First-principles data

MoReSe4 [P-6m2, hexagonal] / PBE+D3(BJ) / atomic volume 19.4 Å³ per atom
Li2MnO2F [Cc, monoclinic] / PBE / maximum local spin moment 3.568 μ_B
Co11Pd3 [P3m1, trigonal] / EAM (force field) / stiffness matrix element C44 53.69 GPa / Poisson's ratio (Voigt–Reuss–Hill average) 0.356 / aggregate compressional wave velocity VP 5.185 km/s / transverse elastic wave velocity in the polycrystal 2.453 km/s / Debye characteristic temperature from elastic data 358.2 K
Cu2ScAlO4 [P-6m2, hexagonal], +1.5% biaxial strain in the (11-20) plane / PBEsol (remark: doubtful) / directionally averaged hole effective mass (harmonic mean) 1.575 mₑ
zincblende gallium nitride / GFN1-xTB (tight binding) (remark: without LO-TO splitting) / highest-frequency Γ mode without LO–TO splitting 409 cm^-1; vs measured: highest zone-centre phonon 552 cm⁻¹
Mn3Co2Ni [P4/mmm, tetragonal] / MEAM (force field) / stiffness matrix element C11 137.7 GPa / stiffness matrix element C12 204.9 GPa / stiffness matrix element C13 162.0 GPa / stiffness matrix element C33 199.1 GPa / stiffness matrix element C44 90.92 GPa
SiGe [P63mc] / PBEsol / atomic volume 21.4 Å³ per atom
NaLaZr2O6 [I-42m], +2% biaxial strain in the (001) plane, other dimensions held / PBE / average nearest-neighbor distance 2.211 angstrom / d_min(Na–first shell) 2.728 angstrom / longest Na bond length in the first coordination shell 2.920 angstrom
Ga8Se7S [P3m1], at 1 GPa / r²SCAN+D3(BJ) / calculated energy band gap 1.24 eV
orthorhombic Cu2GeSe3 [Imm2], -1% biaxial strain in the (001) plane / r2SCAN / calculated energy band gap 0.00 eV; vs measured: unstrained Cu2GeSe3 (Imm2): band gap 0.8 eV
Zn2SnGeO6 [R3, rhombohedral], -1.5% biaxial strain in the (0001) plane / PBE / εzz (z normal to the (0001) plane) 1.288 %
Ti2N2FBr, 2D sheet, +0.5% biaxial strain in its plane / RPBE (remark: doubtful) / ionization potential 6.34 eV
Na3AgH4O4 [Cm, monoclinic] / PBE+D3(BJ) (remark: doubtful: it includes the strain energy of another functional's geometry) / enthalpy of formation -1.12 eV atom⁻¹
NiTe [P63/mmc], on the lattice of PdTe / MACE-MPA-0 (machine-learned potential) (remark: without LO-TO splitting) / highest-frequency Γ mode without LO–TO splitting 133 cm^-1
Fe6Co5Ni [Cmmm, orthorhombic], -1% biaxial strain in the (001) plane / r2SCAN / atomic volume 11.3 Å³ per atom
ordered Sn0.5Ge0.5 [Imm2, orthorhombic] / revPBE / DOS within ~0.2 eV of EF 0.098 states/eV per atom
zirconium silicon sulfide (ZrSiS) [P4/nmm, tetragonal], -2.4% biaxial strain in the (001) plane / MACE-MPA-0+D3(BJ) (machine-learned potential) / frequency of the lowest Γ-point optical mode (negative values denote imaginary frequencies) 150.9 cm^-1
Ge2InTaO6 [P4/mmm, tetragonal] / PBE / atomic volume 13.5 Å³ per atom
In2B4N3P3 [Amm2] / PET-OMat-S (machine-learned potential) (remark: doubtful: it includes the strain energy of another functional's geometry) / enthalpy of formation 0.13 eV atom⁻¹
RuCo2NiSi8 [C2/m], at 9 GPa / PBEsol / DOS within ~0.4 eV of EF 0.329 states/eV per atom
GeWO5 [Pmm2, orthorhombic] / CHGNet 0.3.0 (machine-learned potential) / atomic volume 13.2 Å³ per atom
La2FeCoSi2 [P-4m2, tetragonal] / PBEsol / calculated energy band gap 0.00 eV
TaW3C2 [P63/mmc, hexagonal], at 4 GPa / CHGNet 0.3.0 (machine-learned potential) / atomic volume 12.7 Å³ per atom
Ruddlesden-Popper Ba2PbO4 [I4/mmm] / PET-OMAD-S (machine-learned potential) / atomic volume 17.6 Å³ per atom; vs measured: volume 17.53 Å³/atom (diffraction)
HAlSe2 [Pnma] / MS2 (remark: doubtful: it includes the strain energy of another functional's geometry) / enthalpy of formation -0.56 eV atom⁻¹
SnSSe [P-3m1, trigonal] / optB88-vdW (remark: without LO-TO splitting) / highest-frequency Γ mode without LO–TO splitting 304 cm^-1
In4Ga3AlN8 [P-4, tetragonal] / PBE0@PBE / calculated energy band gap 2.02 eV
HfTiO4 [I-4m2], -1.6% biaxial strain in the (001) plane / PBEsol / εzz (z normal to the (001) plane) 2.266 %
palladium (Pd) [Fd-3m, cubic] / CHGNet 0.3.0 (machine-learned potential) / atomic volume 16.5 Å³ per atom; vs measured: Pd (Fm-3m): volume 14.71 Å³/atom (diffraction)
Ba3ZrRu2O9 [P63/mmc, hexagonal], -3.6% biaxial strain in the (0001) plane / PET-OMAD-S (machine-learned potential) / atomic volume 13.0 Å³ per atom; vs measured: unstrained Ba3ZrRu2O9 (P63/mmc): volume 13.76 Å³/atom (diffraction)
K2CuAs [Cmcm, orthorhombic], at 4.5 GPa / optB88-vdW / electron effective mass 0.37 mₑ
Ag2NiSn [F-43m] / r2SCAN / DOS within ~0.2 eV of EF 0.405 states/eV per atom / average Fermi velocity 8.340 10⁵ m/s